Simulation summary

ZrTiSn2S8, sheet by DFT-LDA → electron affinity 5.94 eV
lead calcium hafnium oxide PbCaHf2O6 [P4/mmm] by DFT (PBE) → mean electron effective mass 0.63 m_e
ordered Sn0.25Si0.75C [P-43m], uniaxial strain ∥ [111]: -1.2% by r2SCAN meta-GGA → lowest optical phonon at the zone centre (negative if imaginary) 228.3 cm⁻¹, mean electronic relative permittivity 7.316, long-wavelength refractive index (mean over directions) 2.705
CsPbBr2I [P4/mmm], uniaxial strain ∥ [110]: +1.6% by DFT (PBEsol) → volume 43.6 Å³/atom
w-InN, (0001) in-plane biaxial strain of -1.5% by DFT (PBEsol) → volume 15.1 Å³/atom; vs experiment: unstrained InN (P63mc): volume = 15.39 Å³/atom (diffraction)
Sn2Ge2Se3Te [Pm], uniaxial strain ∥ [010]: -0.8% by rev-vdW-DF2 → volume 26.8 Å³/atom
gold tin antimonide AuSn8Sb [C222] by PET-OMAD-S (machine-learned potential) → formation energy -0.01 eV/atom
ordered Ta0.5Nb0.5P [P4/mmm] by PET-OMAD-S (machine-learned potential) → elastic constant C44 27.13 GPa, Poisson's ratio (Hill average) 0.365, longitudinal speed of sound in a polycrystal 5.471 km/s, transverse speed of sound in a polycrystal 2.524 km/s, elastic Debye temperature 337.1 K
D022 TiAl3 by MACE-MPA-0 (machine-learned potential) → volume 15.6 Å³/atom
LiBiZr2Se6 [Pmm2], at 1.5 GPa by DFT (PBEsol) → volume 27.5 Å³/atom
AgInSe2 [R3m] by PET-MAD-S 1.6 (machine-learned potential) → volume 28.2 Å³/atom; vs experiment: AgInSe2 (I-42d): volume = 27.27 Å³/atom (diffraction)
ordered Mg0.5Zn0.5 [Pm-3m], under 2.5 GPa pressure by r2SCAN meta-GGA → density of states within about 0.2 eV of the Fermi level 0.287 states/eV per atom, mean Fermi velocity 13.14 10⁵ m/s
titanium vanadium niobium selenide TiV2NbSe8 [Cmm2] by DFT (PBEsol) → net magnetic moment 0.16 μB/atom
FeBNP [P-6m2] by MACE-MPA-0 (machine-learned potential) (remark: not the ground state; doubtful: it includes the strain energy of another functional's geometry) → formation energy 0.13 eV/atom
Sr2InNbO6 [P4/mmm] by DFT (PBEsol) → density 5.822 g/cm³, mean distance to the nearest neighbour 2.143 Å, lattice constant a 4.073 Å, lattice constant c 8.237 Å, mean distance from the In site to its 6 nearest neighbours 2.090 Å
GeSi3O8 [C2], -1.5% uniaxial strain along [010], other dimensions held by DFT (PBEsol) → hole mass (harmonic mean over directions) 2.362 m_e, energy relative to the unstrained cell 0.745 meV/atom, uniaxial stress, positive in tension -0.683 GPa
silver gold oxide AgAuO [P4/mmm] by DFT (PBEsol) → volume 15.7 Å³/atom
Zr3GeO8 [I-42m], uniaxial strain ∥ [110]: -1% by DFT (PBE) → mean transverse strain 0.340 %
TaInPCl, isolated sheet, in-plane strain: +3%, biaxial by DFT (PBE) (remark: without LO-TO splitting) → highest zone-center phonon frequency 417 cm-1
intermetallic Fe2Pt3Ni3 [Pmmm] by DFT (PBEsol) → density of states within about 0.2 eV of the Fermi level 0.826 states/eV per atom, spin polarisation near the Fermi level -50.72 %, largest spin moment on one atom 3.097 μB
GePb2C2 [R3m] by MS2 (remark: doubtful: it includes the strain energy of another functional's geometry) → formation energy 0.89 eV/atom
Al2PSb [P3m1], -1% uniaxial strain along [11-20] by DFT (PBEsol) → energy relative to the unstrained cell 0.743 meV/atom, uniaxial stress, positive in tension -0.977 GPa
IrPt2NiSi4 [Pm], at 8 GPa by DFT (PBE) → lattice constant a 5.379 Å, lattice constant b 3.476 Å, lattice constant c 5.923 Å, density 11.30 g/cm³, mean distance to the nearest neighbour 2.373 Å, shortest distance from Pt to its first shell of neighbours 2.347 Å
In2GaP3 [Imm2], -0.75% uniaxial strain along [100] by GLLB-SC → theoretical band gap 1.92 eV